First-principles data

At the LDA level, AsClMg$_2$ (space group R3m, No. 160) ((0001)-plane biaxial strain: +3%) shows a strain energy per atom of 10.80 meV per atom and an average of the two in-plane principal stresses (tension taken as positive) of 2.222 GPa. According to PBE, ordered Mg$_{0.25}$Zn$_{0.75}$Se (space group P3m1, No. 156) has an orientationally averaged effective hole mass (harmonic average) of 0.290 mₑ. According to r2SCAN, HfN$_6$Zr$_5$ (space group C2/m, No. 12) ((100)-plane biaxial strain: +2%) has a density of states within about 0.4 eV of the Fermi energy of 0.303 states/eV per atom. At the PBE level, SiO2 (space group P6222) (+1.5% biaxial strain in the (0001) plane, other dimensions held) shows a strain energy per atom of 5.088 meV per atom and an average of the two in-plane principal stresses (tension taken as positive) of 4.119 GPa. At the EAM (force field) level, CoFeNi$_2$ (space group Cmmm, No. 65) shows a shear modulus (VRH average) of 65.34 GPa, a Hill-averaged Young's modulus of 173.1 GPa, a Voigt-Reuss-Hill Poisson ratio ν$_{VRH}$ of 0.324, a longitudinal sound velocity v$_l$ (polycrystalline) of 5.378 km s⁻¹, a transverse elastic wave velocity in the polycrystal of 2.743 km s⁻¹ and a Debye temperature (elastic) of 410.2 K. According to r2SCAN, CHfNW (space group R3m, No. 160) (5 GPa) has a density of states within about 0.2 eV of the Fermi energy of 0.292 states/eV per atom and a mean Fermi velocity ⟨v$_F$⟩ of 6.811 10⁵ m/s. At the LDA level, A15 V3Si (space group Pm-3n) (+0.5% biaxial strain in the (111) plane) shows a density of states within about 0.2 eV of the Fermi energy of 1.552 states/eV per atom. According to PBEsol, Cs$_2$F$_6$Sn (space group Fm-3m, No. 225) (5 GPa) has an ε$_s$ of 4.8. At the MACE-MPA-0 (machine-learned potential) level, Bi$_2$OSr$_4$ (space group I4/mmm, No. 139) (remark: without LO-TO splitting) shows an ω$_{max}$(Γ) of 242 cm⁻¹. At the PBE+U level, EuTb$_2$Zn$_{11}$ (space group Immm, No. 71) shows an a of 4.451 Å, a unit-cell parameter b of 8.836 Å and a unit-cell edge length c of 13.25 Å. According to PBE+U, ScCu2InO4 (space group C2/m) (+3.6% biaxial strain in the (100) plane, other dimensions held) has a calculated minimum direct band gap of 1.076 eV. At the MACE-MPA-0 (machine-learned potential) level, PdS (space group P6$_3$mc, No. 186) (remark: doubtful: it relaxed to a cell whose proportions differ from the given one's by over 8%) shows a ΔH$_f$ of -0.09 eV atom⁻¹. Experimentally, PdS (P42/m) has a formation enthalpy of -75 kJ/mol. At the SevenNet-l3i5 (machine-learned potential) level, HfN$_2$V (space group Pmma, No. 51) (Pmm2 site ordering, fraction of unlike pairs = 67%) shows a total energy with respect to the P-6m2-ordered phase of 8.235 meV per atom. According to PBE, a 2D sheet of P (+0.8% in-plane biaxial strain) (remark: without LO-TO splitting) has an ω$_{max}$(Γ) of 453 cm⁻¹. According to PBEsol, B$_2$CLuNi$_2$ (space group I4/mmm, No. 139) ((110)-plane biaxial strain: +3.6%) has an a of 3.466 Å, a unit-cell edge length c of 10.85 Å, a density ρ of 8.318 g/cm³, an average nearest-neighbour interatomic distance of 1.858 Å, a shortest center-to-vertex distance in the C coordination polyhedron of 1.516 Å and a maximum distance from C to its first-shell neighbors of 1.516 Å. Experiment gives unstrained B2CLuNi2 (I4/mmm) a = 3.464, c = 10.631 Å (diffraction). At the PBE0 level, GeO$_6$Si$_2$ (space group C222, No. 21) shows a calculated minimum direct band gap of 7.361 eV. According to MACE-MPA-0 (machine-learned potential), Br$_2$O$_5$Ru$_2$Sr$_3$ (space group I4/mmm, No. 139) has a shear modulus (VRH average) of 24.23 GPa, a Hill-averaged Young's modulus of 64.57 GPa, an elastic stiffness constant C$_{11}$ of 119.6 GPa, an elastic stiffness constant C$_{12}$ of 60.95 GPa, an elastic stiffness constant C$_{13}$ of 39.96 GPa and an elastic stiffness constant C$_{33}$ of 78.20 GPa. At the vdW-DF-C09 level, In$_9$La$_{11}$Ni$_4$ (space group Cmmm, No. 65) (+3.38% [001]/[010] shear strain) shows a density of states within about 0.4 eV of the Fermi energy of 0.730 states/eV per atom. At the PBE level, a sheet of MnNiP2S6 (-2% uniaxial strain along a shortest lattice vector) shows an ionisation energy of 5.24 eV. At the SevenNet-l3i5 (machine-learned potential) level, ordered PbZr$_{0.5}$Hf$_{0.5}$O$_3$ (space group P4/mmm, No. 123) (remark: without LO-TO splitting) shows an ω$_{max}$(Γ) of 721 cm⁻¹. According to LDA, ordered Sn$_{0.5}$Si$_{0.5}$ (space group P2$_1$, No. 4) has a calculated E$_g$ of 0.00 eV. At the r2SCAN level, CuGaO$_6$Sn$_2$ (space group Pmm2, No. 25) shows a density of states within about 0.2 eV of the Fermi energy of 0.139 states/eV per atom, a spin polarization around the Fermi energy of -72.88 % and a maximum spin magnetic moment on a single atom of 0.168 μB. According to PBEsol, Ag$_2$BaGeS$_4$ (space group I-42m, No. 121) ((001)-plane biaxial strain: +3%) (remark: doubtful: the gap is so narrow that the bands may be inverted) has a m$_e$* of 0.19 mₑ. According to MACE-MPA-0 (machine-learned potential), Lu3LaB (space group Pm-3m) has a ΔH$_f$ of 0.00 eV atom⁻¹.